When SrCr2O5 (P2_1/m) is calculated with rMS-RPBEl, the net magnetization is 0.00 μ_B/atom. When PtFeNi4 (Pmmm) is calculated with DFT-r2SCAN, the net magnetization is 1.02 μ_B/atom. We ran SOGGA on RuNi5Cu2 (P-6m2) (under 2.5 GPa) and found that its net magnetization is 0.36 μ_B/atom. When MnVSe3 (P2_1/m) (ε_biax = +2.25% in the (001) plane) is calculated with DFT-r2SCAN, the net magnetization is 0.00 μ_B/atom. When SrFeBi2O6 (R3) (uniaxially strained by +1% along [0001]) is calculated with B1WC, the net magnetization is 0.40 μ_B/atom. We ran DFT-r2SCAN on Sr2LaFe3O9 (P-3m1) (+1% biaxial strain in the (0001) plane) and found that its net magnetization is 0.82 μ_B/atom. When LiCa2RuO6 (I4/m) (uniaxially strained by +0.8% along [110]) is calculated with DFT-HSE06, the net magnetization is 0.10 μ_B/atom. When MnFeCo2Ni4 (Pmm2) (ε_biax = -4.5% in the (001) plane) is calculated with DFT (LDA), the net magnetization is 1.33 μ_B/atom. When RbCoGaF6 (P-31c) is calculated with DFT-PBEsol, the net magnetization is 0.33 μ_B/atom. As measured, URhAl (P-62m) has a saturation moment per atom of 0.35 μB (single crystal, 2 K, SQUID magnetometry). When URhAl (P-62m) is calculated with HISS, the net magnetization is 0.74 μ_B/atom. When CoPd4Ni2Cu (P4mm) is calculated with DFT-HSE06 (remark: doubtful: the cell isn't fully relaxed), the net magnetization is 0.69 μ_B/atom. When Mn6C2O (P42/mnm) is calculated with DFT-HSE06 (remark: doubtful: the cell isn't fully relaxed), the net magnetization is 2.75 μ_B/atom. We ran AM05 on TiVO4 (I4_1md) and found that its net magnetization is 0.17 μ_B/atom. We ran DFT-HSE06 on CoPt7 (Fm-3m) (ε_biax = +1% in the (001) plane) (remark: doubtful) and found that its net magnetization is 0.62 μ_B/atom. When BaVO2H (P4/mmm) is calculated with DFT-HSE06, the net magnetization is 0.00 μ_B/atom. We ran DFT-PBEsol on Ca2Co3Au (R-3m) and found that its net magnetization is 0.59 μ_B/atom. When Ba3MnSb2O6 (P-3m1) (at 3 GPa) is calculated with DFT-HSE06, the net magnetization is 0.36 μ_B/atom. We ran DFT-PBEsol on CdMn2SSe2 (Imm2) (constrained to the CdZn2SSe2 lattice) and found that its net magnetization is 1.65 μ_B/atom. When Cs2CrClBr5 (I4mm) (+2.4% biaxial strain in the (001) plane) is calculated with DFT-PBEsol, the net magnetization is 0.23 μ_B/atom. We ran TASK on IrCoAl2 (P4/mmm) (constrained to the IrCoGa2 lattice) and found that its net magnetization is 0.10 μ_B/atom. When MgV2O5 (Cmcm) is calculated with B3PW91, the net magnetization is 0.25 μ_B/atom. We ran SCAN+rVV10 on FePt6Ni (P4/mmm) and found that its net magnetization is 0.71 μ_B/atom. We ran DFT-r2SCAN on CrNiSi (Pnma) (UUDD spin arrangement) and found that its net magnetization is 0.00 μ_B/atom. We ran DFT-r2SCAN on Mn5Co6Ge (Immm) (uniaxially strained by +2% along [001]) and found that its net magnetization is 1.75 μ_B/atom.